DFT results

formula  space group  case  functional  theoretical smallest direct gap [eV]  experimental value
TiHf2S3Se3  -  atomically thin sheet, keeping the Hf2ZrS3Se3 lattice  HSE06 hybrid DFT  1.254  -
6H-SiC  P63mc  -0.8% biaxial strain in the (0001) plane  GFN1-xTB (tight binding)  2.951  unstrained SiC (3C, F-43m): smallest direct gap = 5.8 eV (X5v-X1c critical point transition, assigned with band calculation, reflectivity)
monoclinic Cd7MgSe3Te5  #8  under uniaxial strain of -0.5% in the [010] direction  DFT (PBE)  0.567  -
tetragonal Na2Rb3Br5  #139  -  SCAN  4.404  -
monoclinic ZnCd3Te4  #8  -  r2SCAN meta-GGA  1.218  -
wurtzite AlSb  -  -  DFT (PBE)  0.939  AlSb (F-43m): smallest direct gap = 2.39 eV (extrapolated to 0 K)
orthorhombic NbAlPb2O6  #25  -  DFT-LDA  1.354  -
ZrO2  P42/nmc  -  GW (G0W0@PBE)  5.734  ZrO2 (tetragonal, P42/nmc): smallest direct gap = 5.87 eV (film, nanostructure, 5 nm layers in Al2O3 nanolaminate, Al2O3 absorption subtracted, optical transmission and reflection)
tetragonal Al3PAs2  #119  keeping the Ga3PAs2 lattice  HSE06 hybrid DFT  2.558  -
rhombohedral SnGeSeTe  #160  -  r2SCAN meta-GGA  0.620  -
MgH4ZnO4  P2/m  -1.2% biaxial strain in the (100) plane  HSE06@PBE  5.283  -
rhombohedral Cd4S3Se  #160  (0001) biaxial strain, ε∥ = +2%, ε⊥ = 0  PBE+D3(BJ)  0.592  -
Si3P4  P63/m  at 1 GPa  mBJ  0.457  -
α-CsCl  #221  ε_biax = -1% in the (111) plane  DFT (PBEsol)  5.209  unstrained CsCl (CsCl type, Pm-3m): band gap = 8.3 eV (mostly low-temperature values)
monoclinic Mo3WS6Se2  #6  under uniaxial strain of +0.5% in the [010] direction  DFT-LDA  1.407  -
AlInO3  -  atomically thin sheet, keeping the GaAlO3 lattice  HSE06 hybrid DFT  2.772  -